DFT results

1. CsAg7Bi8F32 (space group Imm2, orthorhombic): r2SCAN0 computed E_g (direct) 5.73 eV, ρ_calc 6.89 g/cm^3, formation energy with respect to competing phases 38 meV atom⁻¹
2. Al6CON4 (space group P21, monoclinic): hybrid DFT (HSE06) computed E_g (direct) 4.91 eV
3. Sn3N4 (tritin tetranitride) (space group I-43d, cubic): hybrid DFT (HSE06) computed E_g (direct) 1.30 eV, ρ_calc 6.59 g/cm^3, formation energy with respect to competing phases 365 meV atom⁻¹; vs observed: Sn3N4 (Fd-3m): band gap 1.6 eV (powder, soft X-ray absorption and emission spectroscopy); Sn3N4 (γ, spinel, Fd-3m): density 7.42 g/cm³
4. Hg2Cd3S5 (space group I-4m2, tetragonal): r2SCAN+rVV10 computed E_g (direct) 0.69 eV
5. Li4MgGe2TeSe6 (space group Cc, monoclinic): hybrid DFT (HSE06) computed E_g (direct) 2.87 eV, computed energy gap including spin-orbit interaction 2.61 eV
6. CaTh2N3F (space group R-3m, rhombohedral): hybrid DFT (HSE06) computed E_g (direct) 2.83 eV, computed energy gap including spin-orbit interaction 2.13 eV
7. BeCoRhO4 (space group P4122): hybrid DFT (HSE06) computed E_g (direct) 2.68 eV, computed energy gap including spin-orbit interaction 2.69 eV
8. Cs2MgSiTe4 (space group I-42m, tetragonal): hybrid DFT (HSE06) computed E_g (direct) 2.44 eV, computed energy gap including spin-orbit interaction 1.95 eV
9. KZnH3 (space group P212121, orthorhombic): hybrid DFT (HSE06) computed E_g (direct) 5.39 eV
10. BaCdAlF7 (space group P2/c): hybrid DFT (HSE06) computed E_g (direct) 7.30 eV
11. BaCaY2F10 (space group Cc, monoclinic): hybrid DFT (HSE06) computed E_g (direct) 9.22 eV
12. Nb3Sb2Te5 (space group Pn-3m): hybrid DFT (HSE06) computed E_g (direct) 1.31 eV
13. Pb2O3 (dilead trioxide) (space group P21/c, monoclinic): hybrid DFT (HSE06) computed E_g (direct) 2.27 eV, computed energy gap including spin-orbit interaction 2.05 eV, ρ_calc 9.84 g/cm^3; vs observed: density 9.95 g/cm³ (monoclinic)
14. GeSe (germanium(II) selenide) (space group Pnma, orthorhombic): hybrid DFT (HSE06) computed E_g (direct) 0.46 eV; vs observed: GeSe (orthorhombic layered, Pnma): smallest direct gap 1.21 eV (300 K, photoreflectance)
15. WMoO6 (space group P21): r2SCAN+U computed E_g (direct) 2.19 eV
16. KNb3Mo2O14 (space group R-3m, rhombohedral): hybrid DFT (HSE06) computed E_g (direct) 4.08 eV, computed energy gap including spin-orbit interaction 3.78 eV, ρ_calc 3.52 g/cm^3, formation energy with respect to competing phases 54 meV atom⁻¹